PBE gives zinc-blende GaAs (space group F-43m) ([110] axis strained by +3%, remaining dimensions unchanged) an E(ε) − E(0) of 7.467 meV/atom and a uniaxial stress σ (positive in tension) of 3.269 GPa.
r2SCAN predicts that cubic In (space group Pm-3m) has an atomic volume of 28 Å3/atom. Experiment gives In (I4/mmm) a volume of 26.14 Å³/atom (diffraction).
PBEsol predicts that FePtPdNi (space group Pmmm) (-4.5% biaxial strain in the (010) plane, other dimensions held) has a density of states within about 0.2 eV of the Fermi energy of 0.934 states/eV per atom, an average electron speed at the Fermi level of 3.178 10⁵ m/s, a spin polarization near the Fermi level of -49.95 %, a largest local magnetic moment (spin contribution) of 2.993 μB, an E(ε) − E(0) of 94.59 meV/atom and a half-trace of the in-plane stress tensor (compression negative) of -28.73 GPa.
PET-OMat-S (machine-learned potential) gives monoclinic rhenium iron boride ReFeB8 (space group C2/m) a G_H of 187.7 GPa, an E_Hill of 456.7 GPa, a Poisson's ratio (Voigt–Reuss–Hill average) of 0.216, a longitudinal acoustic velocity (polycrystalline average) of 8.662 km s⁻¹, a polycrystalline shear wave velocity of 5.210 km s⁻¹ and a θ_D from the mean sound velocity of 861.8 K.
r2SCAN gives cubic intermetallic Zr3Sn (space group Fm-3m) (+4.5% uniaxial strain parallel to [111]) an atomic volume of 23 Å3/atom. Measurements on unstrained Zr3Sn (Pm-3n) find a volume of 22.31 Å³/atom (diffraction).
PET-OMAD-S (machine-learned potential) predicts that a sheet of PbPTe3 has a formation energy per atom of 0.0 eV/atom.
PBE gives orthorhombic niobium vanadium oxide NbVO4 (space group Cmmm) (remark: not the ground state) a largest local magnetic moment (spin contribution) of 1.320 μB.
PBEsol gives tetragonal intermetallic TiTaRu2 (space group P4/mmm) a ρ_calc of 12.11 g cm⁻³, a ⟨d_NN⟩ of 2.659 Å, a lattice parameter along the a axis of 3.064 Å, a unit cell dimension c of 6.295 Å and a mean bond length between the Ta site and its 14 nearest neighbours of 2.877 Å.